Simulation summary

Within rVV10, Zr2NbSe6 (C2/m, No. 12) is found to have a formation energy from the elements of -1.10 eV atom⁻¹.
Within r²SCAN+SOC, SrRh2SiGe (Cmme, No. 67) is found to have a near-Fermi-level density of states (DOS, window half-width ≈ 0.4 eV) of 0.481 states/eV per atom.
Within PBEsol, Mn2FePdNi8 (Amm2, No. 38) is found to have a near-Fermi-level density of states (DOS, window half-width ≈ 0.4 eV) of 0.920 states/eV per atom, a DOS spin polarization near EF of -5.60 % and a maximum atom-resolved spin moment of 3.321 μ_B.
Within HSE06, P substituting for Te (P_Te) in stannite Cu2CdSnTe4 (sublattice concentration 1/16) (remark: doubtful: the run may have ended in a false, metastable or unconverged electronic or spin state) is found to have a theoretical widest gap in the density of states around EF of 0.596 eV and a theoretical occupied-unoccupied gap of 0.000 eV.
A neutral C interstitial defect (C_i) in Co2Pt2Ni3 (C2/m, No. 12) (relative to the pure elements, supercell of 28 atoms) was studied in r2SCAN, where its E_f equals 1.81 eV.
A neutral Ca vacancy defect (Vac_Ca) (13-fold site) in Ca6AuAg (I4/mmm, No. 139) (relative to the pure elements, supercell of 32 atoms) was studied in PET-OMAD-S (machine-learned potential), where its E_f equals 1.32 eV.
Within r2SCAN, Ta2NbHfO8 (Pmmm, No. 47) is found to have a mean separation ⟨d⟩ between tantalum and its 6 closest neighbors of 2.045 Å.
The (110) surface of MgY2Ag (P4/mmm) (10.4 Å film) was studied in r2SCAN, where its surface energy σ equals 1.06 J/m^2.
barium pyrovanadate (Ba2V2O7) (C2/m, No. 12) was studied in r2SCAN, where its theoretical widest gap in the density of states around EF equals 3.708 eV and its theoretical occupied-unoccupied gap equals 3.708 eV. In experiments on Ba2V2O7 (P-1), the band gap is 3.09 eV (powder, UV-visible absorption edge).
Within r2SCAN, Mg2Cd2S3Te (P3m1) is found to have a mh* (harmonic average over directions) of 0.367 m0.
Hf3Ir2Cu (P2/m, No. 10) was studied in r2SCAN, where its density equals 15.93 g/cm^3, its average nearest-neighbor distance equals 2.797 Å and its mean separation ⟨d⟩ between hafnium and its 8 closest neighbors equals 2.810 Å.
A neutral O vacancy defect (Vac_O) in Ti4C3O (Cmmm, No. 65) (32-atom supercell) was studied in TASK, where its near-Fermi-level density of states (DOS, window half-width ≈ 0.4 eV) equals 0.282 states/eV per atom.
Neutral interstitial In (In_i) in Au14ZnIn (P4/mmm, No. 123) (32-atom supercell) was studied in PBEsol, where its near-Fermi-level density of states (DOS, window half-width ≈ 0.4 eV) equals 0.292 states/eV per atom.
The (110) surface of BaAu2Al3 (C2/m, No. 12) (slab thickness = 4.2 Å) was studied in r2SCAN, where its surface energy σ equals 0.84 J/m^2.
A neutral Se-on-Si antisite in a sheet of SiSbSe3 (30-atom cell) was studied in r2SCAN (remark: doubtful), where its E_vac − E_CBM equals 4.53 eV.
The (11-20) surface of Ni3AgAl4 (R3m, No. 160) (slab thickness = 6.8 Å) was studied in PBEsol, where its WF equals 4.29 eV.
Within HSE06, Te substituting for Se (Te_Se) (site 7 of 7) in Sn3PtSSe7 (P1, No. 1) (sublattice concentration 1/14) is found to have a theoretical widest gap in the density of states around EF of 0.755 eV and a theoretical occupied-unoccupied gap of 0.755 eV.
The (10-10) surface of MgFe2 (P63/mmc) (12.4 Å film) was studied in r2SCAN, where its average nearest-neighbor distance equals 2.580 Å, its extent of the slab's atomic coordinates along the surface normal equals 11.36 Å and its minimum atomic pair distance r_min equals 2.379 Å.
Within r²SCAN+D3(BJ)-ATM, the (10-10) surface of Mg3RuRh2Sn3 (P-62m, No. 189) (slab thickness = 19.5 Å) is found to have a near-Fermi-level density of states (DOS, window half-width ≈ 0.2 eV) of 0.475 states/eV per atom.
The (110) surface of MnFe2CoPt2 (P4mm) (5.6 Å film) was studied in PBEsol, where its average nearest-neighbor distance equals 2.505 Å, its extent of the slab's atomic coordinates along the surface normal equals 4.041 Å and its minimum atomic pair distance r_min equals 2.326 Å.
Zn substituting for Sn (Zn_Sn) (site 1 of 2) in TiPt12Sn3 (P4/mmm, No. 123) (sublattice concentration 1/6) was studied in r2SCAN, where its energy of substitution equals -0.25 eV.
A neutral Ti-on-Ru antisite defect (Ti_Ru) in TiRuAl2 (F-43m, No. 216) (32-atom supercell) was studied in LAK (remark: doubtful: the moment doesn't fit the electron count, so bands are partly filled on this k-mesh), where its total magnetic moment per cell equals 3.704 μ_B and its maximum atom-resolved spin moment equals 1.226 μ_B.
A neutral Fe vacancy in YFePdSi2 (I-4m2) (25-atom cell, from the pure elements) was studied in PBEsol, where its E_f equals 1.22 eV.
The (010) surface of RbKSe5 (Cm) (12.6 Å film) was studied in HISS (remark: doubtful: the cells may differ in a second way, such as a distortion that only some of them made, so their differences needn't come from the stated change), where its E_vac − E_CBM equals 2.96 eV.